DFT results

orthorhombic Ra<sub>2</sub>Ag<sub>2</sub>O<sub>5</sub> (space group Pna2<sub>1</sub>, no. 33) / r2SCAN+U+rVV10 / net spin moment: 0.00 Bohr magnetons per atom
melilite-type Ca<sub>2</sub>BeSi<sub>2</sub>O<sub>7</sub> / diffusion Monte Carlo on cohesion (with LDA's fixed nodes, against r2SCAN) / DMC correction to E<sub>coh</sub>: -0.03 eV/atom
orthorhombic BaMg<sub>2</sub>S<sub>3</sub> (space group Cmcm, no. 63) / r²SCAN / atomic volume: 26.1 Å³ per atom
TbRhO3 (space group Pnma) / DD-r2SCANH (remark: 4f levels left out) / calculated E<sub>gap</sub>: 2.29 eV
La3Rh2In3 (space group P-62m) / r²SCAN / rigidity modulus: 23 GPa / Young's modulus E: 63 GPa
tetragonal CaIF (space group P4/nmm, no. 129) / r²SCAN / calculated E<sub>gap</sub>: 4.72 eV
wurtzite cobalt(II) oxide, double counting: following, bands: pbesol, kelvin: 600 / PBEsol+DMFT at 600 K with no U on the anions, paramagnetic / PM-state E<sub>gap</sub> (DMFT): 1.17 eV / maximum persistent local magnetic moment along one axis in the paramagnetic state (DMFT): 2.80 μB / maximum instantaneous local moment along a single axis (DMFT): 2.83 μB
SrPd2As2 (space group I4/mmm) / r2SCAN+rVV10 / rigidity modulus: 40 GPa / Young's modulus E: 104 GPa
triclinic Te<sub>2</sub>O<sub>3</sub>F<sub>2</sub> (space group P-1, no. 2) / r2SCAN+rVV10 / net spin moment: 0.00 Bohr magnetons per atom
FeCo2Sn3 (space group Pmma) / r²SCAN / compression modulus: 102 GPa
SnGe2Si (space group I-42d) / r²SCAN / rigidity modulus: 48.7 GPa / Young's modulus E: 118 GPa
orthorhombic Sr<sub>2</sub>BN<sub>2</sub>F (space group Pnma, no. 62) / r²SCAN / compression modulus: 73 GPa
rhombohedral Sr<sub>3</sub>GeN<sub>3</sub> (space group R-3, no. 148) / derived from AFQMC on cohesion (with the RPA's size correction) / correlation contribution to E<sub>coh</sub>: 2.14 eV/atom
orthorhombic NaCuHfSe<sub>3</sub> (space group Pnma, no. 62) / HSE / calculated minimum vertical gap between the valence and conduction bands: 1.06 eV / calculated band-gap energy (incl. SOC): 1.01 eV; vs experimental value: NaCuHfSe3 (P21/m): band gap = 1.3 eV (powder, diffuse reflectance)
tetragonal Rb<sub>2</sub>SnTe<sub>5</sub> (space group I4/mcm, no. 140) / G₀W₀@r2SCAN / calculated minimum direct gap minus fundamental gap from G0W0, excluding exciton binding: 0.00 eV
trigonal AgPt<sub>2</sub>Se<sub>3</sub> (space group P-3m1, no. 164) / HSE06, with r2SCAN's spin-orbit correction / calculated bandgap of the PV cell absorber: 0.56 eV